{"formula": "BiSc6AlN8", "sg": "Pmm2", "xc": "MACE-MPA-0 (machine-learned potential)", "V/N [Å³/atom]": 12}
{"formula": "ZrPtS4", "sg": "P2/m", "case": "ε_biax = -0.8% in the (100) plane", "xc": "PBE+D3(BJ)", "lattice parameter along the a axis [Å]": 5.663, "length of lattice vector b [Å]": 3.580, "cell length c [Å]": 5.779, "calculated density [g/cm³]": 5.885, "mean nearest-neighbor separation [Å]": 2.446, "distance from zirconium to the closest atom in its first coordination shell [Å]": 2.540}
{"formula": "Pt4SeS7", "case": "ultrathin sheet, biaxially strained in plane by +2%", "xc": "DFT-PBEsol", "remark": "doubtful", "ionisation energy [eV]": 6.3}
{"formula": "GaAlPSb", "sg": "R3m", "xc": "DFT-PBEsol", "hole effective mass m_h* harmonically averaged over directions [mₑ]": 0.144}
{"formula": "Ga6NP5", "sg": "C222", "xc": "GFN1-xTB (tight binding)", "Hill-averaged shear modulus G_H [GPa]": 39.21, "Hill-averaged Young's modulus [GPa]": 99.31, "polycrystalline Poisson's ratio ν (Hill average)": 0.266, "Vickers hardness H_V from an empirical formula [GPa]": 5.920, "longitudinal sound velocity v_l (polycrystalline) [km s⁻¹]": 5.619, "polycrystalline transverse sound velocity [km s⁻¹]": 3.171}
{"formula": "Cd4Se3Te", "sg": "P3m1", "xc": "DFT-PBE", "E_form [eV/atom]": -0.6}
{"formula": "LaAgSb2", "sg": "P4/nmm", "case": "ε_biax = +1.2% in the (100) plane", "xc": "DFT-r2SCAN", "remark": "doubtful", "DOS near E_F (about ±0.2 eV) [states/eV per atom]": 0.193}
{"formula": "InGaN2", "sg": "Pmn21", "case": "-1% uniaxial strain along [010]", "xc": "HSE06@PBE", "computed bandgap [eV]": 1.3, "experimental value": "In0.5Ga0.5N (alloy, wurtzite, P63mc): band gap = 1.75 eV (film, 295 K, optical absorption)"}
{"formula": "Zn4SSe2Te", "sg": "Pmm2", "xc": "DFT-PBEsol", "E_form [eV/atom]": -0.6}
{"formula": "MgPbO2", "case": "ultrathin sheet, biaxially strained in plane by +1%", "xc": "DFT-PBEsol", "remark": "doubtful", "ionisation energy [eV]": 4.3}
{"formula": "FeB-type YPt", "sg": "Pnma", "xc": "DFT-PBE", "DOS near E_F (about ±0.2 eV) [states/eV per atom]": 0.603}
{"formula": "Co3Ge2S2", "sg": "R-3m", "xc": "DFT-PBEsol", "V/N [Å³/atom]": 13}
{"formula": "Ce2CoAgIn", "sg": "Pmc2_1", "case": "ε_biax = -2% in the (100) plane", "xc": "MACE-MPA-0 (machine-learned potential)", "V/N [Å³/atom]": 23}
{"formula": "Ba2Zr6BCl17", "sg": "I4/m", "case": "ε_biax = +1.2% in the (110) plane", "xc": "DFT-PBEsol", "cell length c [Å]": 9.965, "calculated density [g/cm³]": 3.635, "mean nearest-neighbor separation [Å]": 2.532, "distance from zirconium to the closest atom in its first coordination shell [Å]": 2.281, "longest center-to-vertex distance in the Zr coordination polyhedron [Å]": 2.665, "lattice strain Δd/d_0 of the (110) planes [%]": -0.756, "experimental value": "unstrained Ba2Zr6BCl17 (I4/m): a = 11.473, c = 9.881 Å (diffraction)"}
{"formula": "TaNb2N3", "sg": "Amm2", "xc": "SevenNet-l3i5 (machine-learned potential)", "E_form [eV/atom]": -1.1}
{"formula": "CdHgSeTe", "sg": "P3m1", "case": "-1% biaxial strain in the (0001) plane", "xc": "HSEsol", "computed bandgap [eV]": 0.0}